DFT results

Task: estimate the GW (G0W0 from PBE) result for LiAuH2S2 [Pm].
Answer: calculated band-gap energy 1.64 eV

Task: estimate the HSE result for Ba2SnTe3 [C2/c] (biaxially strained by -1.5% in the (001) plane).
Answer: calculated min. direct gap 2.276 eV, energy relative to the unstrained structure 2.999 meV per atom and direction-averaged in-plane stress σ_ip (positive for tension) -0.931 GPa

Q: What does PBEsol+SOC give for CoNiCu [P3m1] (at 12 GPa)?
A: The density of states within about 0.2 eV of the Fermi energy is 1.003 states/eV per atom, the maximum atom-resolved spin moment is 1.499 μ_B and the magnitude of the largest atomic orbital magnetic moment is 0.059 μ_B.

Task: estimate the GGA-PBEsol result for VMn2Ge [P4/mmm] (biaxially strained by +2.4% in the (100) plane).
Answer: density of states within about 0.2 eV of the Fermi energy 0.768 states/eV per atom, mean Fermi velocity ⟨v_F⟩ 2.251 10⁵ m/s, spin polarization near the Fermi level -76.77 %, maximum atom-resolved spin moment 0.784 μ_B, energy relative to the unstrained structure 15.75 meV per atom and direction-averaged in-plane stress σ_ip (positive for tension) 8.630 GPa

Q: What does HSE06+D3(BJ) give for C10H4N2S2 [P2_1/c] (remark: doubtful: it includes the strain energy of another functional's geometry)?
A: The formation energy per atom is 0.19 eV atom⁻¹.

Task: estimate the r²SCAN result for Ag2SiS2Se [Imm2].
Answer: electron effective mass 0.18 m_0

Q: What does optB88-vdW give for In2Cu2BiSb [P-4m2] (under 2 GPa pressure) (remark: doubtful: the k-mesh, or the interpolation on it, may be too coarse)?
A: The density of states within about 0.2 eV of the Fermi energy is 0.510 states/eV per atom.

Q: What does SCAN give for Ni2Co3Ge [P-3m1]?
A: The density of states within about 0.2 eV of the Fermi energy is 0.793 states/eV per atom, the spin polarization near the Fermi level is -57.41 % and the maximum atom-resolved spin moment is 1.762 μ_B.

Task: estimate the GGA-PBEsol result for TiV2TaC4 [P2/m].
Answer: formation energy per atom -0.67 eV atom⁻¹

Task: estimate the PET-OMat-S (machine-learned potential) result for Cd5Hg2Te7 [R3m].
Answer: G_H 13.01 GPa, isotropic Young's modulus in the Voigt–Reuss–Hill (VRH) scheme 34.57 GPa, C11 55.03 GPa, C12 24.81 GPa, C13 21.06 GPa and C33 57.98 GPa

Q: What does DFT-LDA give for In4HgTe3 [Pmmm]?
A: The density of states within about 0.4 eV of the Fermi energy is 0.434 states/eV per atom.

Task: estimate the HSE result for Ba2AlO4 [I4/mmm].
Answer: calculated band-gap energy 0.00 eV

Task: estimate the r²SCAN result for Hf3S5Se [Cm] (remark: doubtful: it includes the strain energy of another functional's geometry).
Answer: formation energy per atom -1.79 eV atom⁻¹

Q: What does SevenNet-0 (machine-learned potential) give for CaRhF6 [R-3m] (remark: without LO-TO splitting)?
A: The top zone-centre optical mode is 601 cm^-1.

Task: estimate the GGA-PBEsol result for CsLaCdS3 [Cmcm] (remark: doubtful).
Answer: reciprocal of the direction-averaged inverse hole effective mass 0.841 m_0

Task: estimate the rev-vdW-DF2 result for Ca2Ru2Zn [Immm].
Answer: density of states within about 0.2 eV of the Fermi energy 0.412 states/eV per atom

Task: estimate the GGA-PBEsol result for TiCu2Al [Pm-3m].
Answer: atomic volume 13.4 Å^3/atom
As measured, TiCu2Al (Fm-3m) has a volume of 13.66 Å³/atom (diffraction).

Q: What does GGA-PBEsol give for RuIrCo4 [C2/m]?
A: The frequency of the lowest Γ-point optical mode (negative values denote imaginary frequencies) is -99.06 cm^-1.

Q: What does GGA-PBEsol give for Ti3Rh [Cmcm]?
A: The formation energy per atom is -0.45 eV atom⁻¹.

Q: What does mTASK give for Y4N3 [R-3m] (at 8 GPa)?
A: The density of states within about 0.2 eV of the Fermi energy is 0.232 states/eV per atom.

Q: What does GGA-PBEsol give for Ge2N2O [Imm2] (biaxially strained by -1% in the (100) plane) (remark: without LO-TO splitting)?
A: The top zone-centre optical mode is 874 cm^-1.

Task: estimate the r²SCAN result for FePd3Au [Cmcm].
Answer: density 12.65 g/cm3, avg. NN distance r_NN 2.723 Å, lattice parameter a 3.988 Å, b 19.02 Å, lattice parameter c 3.957 Å and ⟨d⟩ from the Au site to its 12 NNs 2.762 Å

Task: estimate the PET-MAD-S 1.6 (machine-learned potential) result for Tl2Ga2Se3S [Fmm2].
Answer: atomic volume 26.0 Å^3/atom

Task: estimate the DFT-LDA result for Mg3Y3PtCuAl [P-6].
Answer: reflectance R at λ = 589 nm 61.70 %, RI at 589 nm 2.229, extinction coefficient κ (λ = 589 nm) 3.586, RI at 193 nm 0.901 and extinction coefficient κ (λ = 193 nm) 1.952

Task: estimate the MACE-MPA-0 (machine-learned potential) result for K4RuO4 [C2/m].
Answer: formation energy per atom -1.35 eV atom⁻¹

Task: estimate the r²SCAN result for In3AlN2As2 [Cm].
Answer: atomic volume 19.6 Å^3/atom

Task: estimate the GGA-PBEsol result for Mg2SnZn2Te5 [I-4m2].
Answer: electron effective mass 0.33 m_0

Task: estimate the GGA-PBEsol result for Sr2YBiO2Te3 [Cm].
Answer: formation energy per atom -1.82 eV atom⁻¹

Task: estimate the GGA-PBEsol result for Fe4Pt3Pd2 [C2/m].
Answer: density of states within about 0.2 eV of the Fermi energy 0.797 states/eV per atom, spin polarization near the Fermi level -50.38 % and maximum atom-resolved spin moment 2.934 μ_B

Task: estimate the GGA-PBEsol result for MgHgO2 [Pmmn] (fixed MgCdO2 cell).
Answer: density of states within about 0.2 eV of the Fermi energy 0.082 states/eV per atom

Task: estimate the GGA-PBEsol result for CuAlSTe [I2_12_12_1].
Answer: formation energy per atom -0.50 eV atom⁻¹

Task: estimate the HSE result for In3GaP2As2 [Cmm2].
Answer: atomic volume 25.6 Å^3/atom